compound, space group, system, functional, remark, result, experiment
MgCd2Se3, I-4m2, -, DFT (PBE), doubtful, ε(0) 10.0, -
TaTi7SiC3, Cm, under +4.5% shear between [001] and [010], DFT (PBEsol), -, D(E) averaged from about 0.4 eV below to about 0.4 eV above EF 0.689 states/eV per atom; strain-induced change in total energy 1.188 meV per atom; stress in shear 0.570 GPa, -
AlTaO4, C2/m, "+4.5% uniaxial strain along [010], other dimensions held", HSE06@PBE, -, calculated direct band gap 6.026 eV, -
rhombohedral Bi2Se3, -, -, HSE06 hybrid DFT, -, calculated bandgap energy 0.58 eV, "band gap 0.3 eV (quintuple-layer structure, ARPES)"